First-principles data

formula; space group; case; functional; computed band gap [eV]; measured
anti-CdCl2-type Cs2O; R-3m; -; DFT (r2SCAN); 1.30; optical gap = 1.65 eV (an indirect edge, at 4.2 K, by optical absorption)
LaIrP; I41md; -; SCAN; 0.00; band gap = 0 eV (a metal, no gap)
hcp Pd; P63/mmc; -; rSCAN; 0.00; Pd (Fm-3m): band gap = 0 eV (a metal, no gap)
Mo6PtAl; Pm-3; +2.25% uniaxial strain along [111]; PW91; 0.00; -
zirconium orthosilicate; No. 13; -; hybrid DFT (HSE06); 5.14; ZrSiO4 (amorphous): band gap = 6.0 eV
ordered Hf0.75Zr0.25Mo2; No. 160; -; r2SCAN+SOC; 0.00; -
titanium tantalum niobium oxide TiTa2NbO8; No. 35; -; WC; 0.00; -
columbite-type stannic oxide; -; -; r2SCAN+rVV10; 1.89; SnO2 (Pbcn): band gap = 3.74 eV (film, optical transmission)